With DFT (PBE), we obtain for ordered Sn₀.₅Si₀.₅O₂ [P2₁, no. 4] a computed bandgap energy of 2.55 eV.

With DFT (PBEsol), we obtain for the (112̄0) NiAs-type SnCu surface (6.2 Å slab) a computed bandgap energy of 0.00 eV.

With HSE06@PBE, we obtain for a sheet of Hf2ZrS3Se3 [Cm] (2 layers) a computed bandgap energy of 1.45 eV.

With HSE06@PBE, we obtain for the (100) surface of CsLiBr2 [P4/nmm] (15.7 Å film) a computed bandgap energy of 5.27 eV.

With DFT (LDA), we obtain for ordered Si₁.₅Ge₀.₅C [I4̄m2, no. 119] a computed bandgap energy of 0.00 eV.

Calculations on Ga₂AlInO₆ [Cm, no. 8] with HSE06@PBE yield a computed bandgap energy of 4.08 eV.

Calculations on ordered Ge₀.₅Sn₂.₅N₄ [Pm, no. 6] with hybrid DFT (HSE06) yield a computed bandgap energy of 1.31 eV.

With HSE06@PBE, we obtain for the (110) ZnTe surface (8.7 Å slab) a computed bandgap energy of 2.53 eV. In the lab, bulk ZnTe (F-43m) shows a band gap of 2.26 eV.